With r2SCAN, we obtain for La3Ta2N6 (No. 139) a lattice constant a of 4.070 Å, a lattice constant c of 20.18 Å, a density of 8.571 g/cm³, a mean distance to the nearest neighbour of 2.146 Å and a shortest distance between two atoms of 1.944 Å. Measurements on it find a = 4.067, c = 20.451 Å (293 K, diffraction).
Calculations on the (010) surface plane of Ga2NP (No. 8) (5.3 Å slab) with r2SCAN yield a computed smallest direct gap of 1.319 eV.
With PBEsol, we obtain for the (110) surface of Hf2ZrN (Pnna) (9.4 Å film) a work function of 3.35 eV.
With PBEsol, we obtain for Cd_Na in Cs3Na3As2 (No. 166) (1 out of 12) (remark: doubtful) a net spin moment of the cell of 0.265 μB and a largest spin moment on one atom of 0.007 μB.
With HISS, we obtain for c-boron monophosphide a computed widest gap near the Fermi level of 2.330 eV and a computed gap between filled and empty levels of 2.330 eV. As measured, it has a band gap of 2.0 eV (300 K).
With EAM (force field), we obtain for the (001) surface plane of TaPt3Ni (No. 15) (4.4 Å slab) a surface energy of 2.01 J/m².
Calculations on Cu_Ni in ZrNi2Si2 (No. 139) (1 out of 10) with HSE12s yield a density of states within about 0.4 eV of the Fermi level of 0.344 states/eV per atom.
Calculations on the (100) surface of ScGeTe (P4/nmm) (17.2 Å film) with r2SCAN+SOC yield a work function of 4.54 eV.